First-principles data

FeMnGe (space group P6$_{3}$/mmc)
functional: PBEsol
density of states within about 0.2 eV of the Fermi energy: 0.744 states/eV per atom
spin polarization near the Fermi level: 2.74 %
maximum atom-resolved spin moment: 2.272 μ_B

wurtzite lithium bromide, at a pressure of 3 GPa
functional: PBEsol
atomic volume: 21.9 Å³ per atom
experiment: LiBr (Fm-3m) at ambient pressure: volume = 20.81 Å³/atom (diffraction)